compound, symmetry, case, measured, method, calculated smallest direct gap [eV]
tetragonal Al2BGaN4, No. 121, "-3% biaxial strain in the (001) plane, other dimensions held", -, GGA-PBEsol, 3.100
hexagonal Br2GaI, No. 194, -, -, HSE06, 2.034
kesterite-type Cu2GeSe4Zn, -, on the lattice of Cu2ZnSnSe4, "unstrained Cu2GeSe4Zn (I-4): band gap = 1.38 eV (powder, diffuse reflectance)", HISS+SOC, 1.191
rhombohedral CdLaLuO6Si, No. 146, on the lattice of MgLaLuSiO6, -, WC, 4.721
CsZnTlF4, I4mm, -, -, GGA-PBEsol, 4.379
MgZn3Te4, P-4m2, -, "MgZn3Te4 (alloy, F-43m): band gap = 2.4 eV (UV-vis-NIR transmittance)", HSEsol, 2.205
monoclinic MgPb3Sn2Te6, No. 12, at 4 GPa, -, HISS, 0.835
tetragonal GeHfO4, No. 88, +1.2% biaxial strain in the (001) plane, -, HSE06, 6.131
CdZnSi2SbP3, P1, at 2 GPa, -, HSE06, 1.571
Pb2GeO4, P1, on the lattice of SnPb2O4, -, HSE06, 2.575
trigonal F6GaSnTl, No. 143, -, -, WC, 4.032
Zr2PtNiGe2, R3m, -, -, SCAN+rVV10, 1.423